Calculated properties

| crystal | symmetry | case | experiment | method | remark | maximum spin magnetic moment on a single atom [Bohr magnetons] |
|---|---|---|---|---|---|---|
| tetragonal Lu₃Mn₂O₇ | I4/mmm | - | - | PBE+U | - | 4.190 |
| ScLaBiFeO6 | R3 | - | - | mBJ | - | 4.108 |
| orthorhombic BaSrCoF₆ | Aea2 | - | - | PBE+U | - | 2.780 |
| Fe9Ni3C5 | P-62m | - | - | PBE | - | 1.590 |
| monoclinic Sr₅Mn₄CO₁₃ | Pm | - | - | r2SCAN | - | 3.730 |
| cubic manganese | Im3̄m | - | Mn (α, I-43m): ordered moment 1.9 μB (for Mn, site I, low temperature) | r2SCAN | not the ground state | 1.117 |
| rhombohedral Sr₃AgVO₆ | R3̄c | - | - | r2SCAN | - | 0.000 |
| monoclinic Cd₂Mn₂SeTe₃ | Cm | biaxial ε∥ = +4.5%, (001) plane | - | LDA | - | 4.746 |
| tetragonal Ca₃VRuO₇ | I4mm | - | - | r2SCAN | - | 0.840 |
| alpha-sodium manganese dioxide | C2/m | - | ordered moment 2.92 μB (for Mn) | r2SCAN | not the ground state | 3.706 |
| hexagonal MnFeAs | P6̄2m | - | MnFeAs (tetragonal, P4/nmm): ordered moment 3.6 μB (for Mn, 290 K) | PBE | - | 3.057 |
| colquiriite-type LiCaVF₆ | - | - | - | mBJ | - | 1.776 |